We ran PBEsol on InAl3Sb4 (space group I-42m) (+2% biaxial strain in the (100) plane, other dimensions held) and found that its computed lowest direct bandgap is 0.658 eV.

We ran HISS on CuNb3O8 (space group C2/c) and found that its computed lowest direct bandgap is 2.595 eV and its orientationally averaged effective hole mass (harmonic average) is 4.055 m0. As measured, CuNb3O8 (P21/c) has a smallest direct gap of 1.45 eV (powder, optical absorption edge).

When B2BaMgO5 (space group #5) (+0.5% biaxial strain parallel to (100)) is calculated with AK13, the computed lowest direct bandgap is 7.042 eV.

When Cl3Ga (space group #2) is calculated with HSE06+D3, the computed lowest direct bandgap is 5.834 eV.

When LuCuSe2 (space group Pnma) (on the lattice of ScCuSe2) is calculated with TPSSh, the computed lowest direct bandgap is 1.894 eV.

When GeN2OSi (space group #8) (+1% biaxial strain parallel to (001)) is calculated with PBE0, the computed lowest direct bandgap is 6.157 eV.

We ran r2SCAN+SOC on Rb5HBr3F (space group Cm) and found that its computed lowest direct bandgap is 3.910 eV.

When GeSi4Sn (space group #44) is calculated with mBJ, the computed lowest direct bandgap is 0.912 eV.

When zinc-blende CdSe (-3% biaxial strain parallel to (110)) is calculated with PBEsol, the computed lowest direct bandgap is 0.407 eV. Measurements on unstrained CdSe (zincblende, F-43m) find a band gap of 1.7 eV (300 K).

We ran PBEsol on CdSiSb2 (space group I-42d) and found that its computed lowest direct bandgap is 0.219 eV.

We ran B3PW91 on Ca4SSe3 (space group #65) and found that its computed lowest direct bandgap is 3.462 eV.

When BiISr2 (space group #166) is calculated with GW (G₀W₀@r2SCAN), the computed lowest direct bandgap is 1.935 eV.

When CoSiV (space group #216) (+0.8% biaxial strain parallel to (001)) is calculated with LDA, the computed lowest direct bandgap is 0.877 eV.

We ran HSE06 on Lu2AlInO6 (space group P21/c) and found that its computed lowest direct bandgap is 5.679 eV.

When Al3BiIn3P5 (space group #8) is calculated with r2SCAN+D4, the computed lowest direct bandgap is 0.767 eV.

We ran r2SCAN0 on Ag2B2SeTe3 (space group #5) (biaxially strained by +3% in the (001) plane, cell otherwise fixed) and found that its computed lowest direct bandgap is 2.674 eV.

We ran SCAN on MgGeP2 (space group I-42d) (+1.5% shear strain between [100] and [001]) and found that its computed lowest direct bandgap is 1.702 eV. Experimentally, unstrained MgGeP2 (sphalerite, F-43m) has a band gap of 2.0 eV.

When Cs2I6KLa (space group #146) is calculated with GW (G₀W₀@r2SCAN), the computed lowest direct bandgap is 5.909 eV.

We ran evGW0@r2SCAN on AlInSb2 (space group #156) (-0.75% biaxial strain parallel to (0001)) and found that its computed lowest direct bandgap is 1.272 eV.

We ran revPBE0+SOC on Ga2PSb (space group #160) and found that its computed lowest direct bandgap is 0.682 eV.

We ran mBEEF on HgPbSe2 (space group #115) (+1% biaxial strain parallel to (110)) and found that its computed lowest direct bandgap is 0.968 eV.

When TlCu3S2 (space group P-3m1) is calculated with DSH, the computed lowest direct bandgap is 2.454 eV.

When AlIn4N5 (space group #160) is calculated with HISS, the computed lowest direct bandgap is 1.769 eV and the orientationally averaged effective hole mass (harmonic average) is 0.393 m0.

When K2PbSe2 (space group #164) is calculated with WC, the computed lowest direct bandgap is 1.629 eV.